orthorhombic BaMnO(BO3) (Pnma) | r2SCAN+U | volume 12.8 Å³/atom
triclinic C10H7ClN4 (P-1) | r2SCAN+rVV10 | volume 10.1 Å³/atom; vs measured: volume = 11.31 Å³/atom (293 K, diffraction)
SrAg2TeO6 (P21/c) | DFT-r2SCAN | volume 13.6 Å³/atom
Sr4Nb2O9 (P1) | DFT-r2SCAN | volume 16.1 Å³/atom
U2ZrSe6 (C2/m) | r2SCAN+rVV10 | volume 29.1 Å³/atom
rhombohedral Na3Ta3WN8 (R-3m) | DFT-r2SCAN | volume 12.6 Å³/atom
orthorhombic VCrNiIr (Pmmm) | DFT-r2SCAN | volume 12.6 Å³/atom
rhombohedral SrSn3Br8 (R-3m) | r2SCAN+rVV10 | volume 34.5 Å³/atom
WPt6Cu (P4/mmm) | DFT-r2SCAN | volume 14.8 Å³/atom
orthorhombic SrCoN3 (Cmcm) | DFT-r2SCAN | volume 13.5 Å³/atom
orthorhombic NaMgH3 (Pnma) | DFT-r2SCAN | volume 11.0 Å³/atom; vs measured: volume = 11.39 Å³/atom (diffraction)
hexagonal La5Pb3Se (P6_3/mcm) | DFT-r2SCAN | volume 32.9 Å³/atom
orthorhombic KHfF5 (Immm) | DFT-r2SCAN | volume 20.0 Å³/atom
YMg5Rh (Cmcm) | DFT-r2SCAN | volume 21.7 Å³/atom
hexagonal Y2Fe3Si (P6_3/mmc) | DFT-r2SCAN | volume 16.6 Å³/atom
C18H22N2O10 (P-1) | r2SCAN+rVV10 | volume 8.5 Å³/atom